DFT results

1T-platinum(IV) sulfide was studied in HSE06+D3, where its lattice constant a equals 3.531 Å and its lattice constant c equals 4.738 Å. As measured, it has a = 3.543, c = 5.039 Å (Cd(OH)2 type, 293 K, X-ray powder diffraction).

lacunar spinel AlV₄S₈ in F-43m was studied in LAK, where its lattice constant a equals 9.937 Å. Measurements on it find a = 9.688 Å (single crystal, single-crystal X-ray diffraction).

NH6AsO4 in I-42d was studied in MS2, where its lattice constant a equals 7.597 Å and its lattice constant c equals 7.859 Å. In the lab, NH6AsO4 (I-42d) shows a = 7.694, c = 7.72 Å (tetragonal, paraelectric, 298 K).

Within PBE+D3, Nb₅Ga₃ in I4/mcm is found to have a lattice constant a of 10.241 Å and a lattice constant c of 5.014 Å. In experiments on it, a = 10.32, c = 5.06 Å (W5Si3 type).

Within vdW-DF-cx, Reuss's bound, as under hydrostatic pressure, dolomite (calcium magnesium carbonate) is found to have a bulk modulus K of 88 GPa. In experiments on CaMg(CO3)2 (R-3), the bulk modulus is 95 GPa (dolomite).

Mn₃O₄ (trimanganese tetraoxide) in I4₁/amd was studied in r2SCAN, where its bulk modulus K equals 143 GPa. As measured, Mn3O4 (I41/amd) has a bulk modulus of 137 GPa (hausmannite, powder, isothermal, pressure derivative assumed 4, static compression).

Within vdW-DF-cx, sylvanite (AgAuTe₄) is found to have an elastic tensor component C33 of 102 GPa, an elastic tensor component C44 of 18.5 GPa and an elastic tensor component C66 of 38.6 GPa.

Within PBE+U, scheelite-type BaWO4 in I41/a is found to have a highest vibrational frequency at Γ including longitudinal-transverse optical splitting of 902 cm-1.

Na2ZnGe2Se6 in I4/mcm was studied in rVV10, where its volume equals 27 Å³/atom. When it is measured, the volume is 25.62 Å³/atom (293 K, diffraction).

Within r²SCAN+rVV10, SrMn2As2 in P-3m1 is found to have a volume of 23 Å³/atom.

Within vdW-DF-cx, B2 TiRu in Pm-3m is found to have a volume of 14 Å³/atom. Experimentally, TiRu (Pm-3m) has a volume of 14.42 Å³/atom (diffraction).

Within OFR2, Ti₃GeC₂ in P6₃/mmc is found to have a total magnetic moment per atom of 0.0 μ_B/atom.

Within HSE06, chalcopyrite AGSe is found to have a calculated direct gap Eg^dir of 1.40 eV. In experiments on it, the band gap is 1.8 eV (chalcopyrite, 298 K, direct).

SrFe2As2 in I4/mmm was studied in rVV10, where its lattice constant a equals 3.952 Å and its lattice constant c equals 12.324 Å. As measured, it has a = 3.928, c = 12.392 Å (tetragonal ThCr2Si2-type (122), powder X-ray diffraction).

Within HSE06+D3, Ba₃NiTa₂O₉ (barium nickel tantalate) in P-3m1 is found to have a volume of 13 Å³/atom. When it is measured, the volume is 13.53 Å³/atom (diffraction).

Within r²SCAN+D4, orthorhombic perovskite scandium aluminate is found to have a bulk modulus K of 233 GPa. Experimentally, it has a bulk modulus of 232 GPa (orthorhombic perovskite, 298 K).

KEuPSe₄ in P2₁/m was studied in r²SCAN+D3, where its lattice constant a equals 6.802 Å, its lattice parameter b equals 6.901 Å, its lattice constant c equals 8.896 Å and its ∠(a, c) equals 107.75 deg. Measurements on it find a = 6.847, b = 6.952, c = 9.044 Å (crystal structure refinement, on the paper's own axes).

AlVTe₂O₈ in P2₁/c was studied in PBEsol, where its volume equals 13 Å³/atom. In experiments on it, the volume is 13.05 Å³/atom (298 K, diffraction).

C16 Zr₂Ni in I4/mcm was studied in PET-OMATPES (a learned potential that was trained on r²SCAN), at its own relaxed structure and not DFT's, where its volume equals 18 Å³/atom. In experiments on it, the volume is 18.32 Å³/atom (diffraction).

Within r²SCAN+rVV10, beta-pyrochlore KOs₂O₆ (remark: in its own antiferromagnetic order) is found to have a total magnetic moment per atom of 0.0 μ_B/atom.

Within rVV10, Bi2Ge3O9 in P63/m is found to have a lattice constant a of 7.037 Å and a lattice constant c of 10.073 Å. In the lab, it shows a = 7.006, c = 9.786 Å (diffraction).

Within PBE, alpha-lithium nitride is found to have a lattice constant a of 3.634 Å and a lattice constant c of 3.864 Å. In experiments on it, a = 3.665, c = 3.889 Å.

Within vdW-DF2, Mo in Im-3m is found to have a lattice constant a of 3.227 Å. Experiment gives it a = 3.147 Å (powder, 298 K, X-ray diffraction).

MgTe₂O₅ in Pbcn was studied in PBE+D3, where its volume equals 15 Å³/atom. Experimentally, MgTe2O5 (Pbcn) has a volume of 14.44 Å³/atom (295 K, diffraction).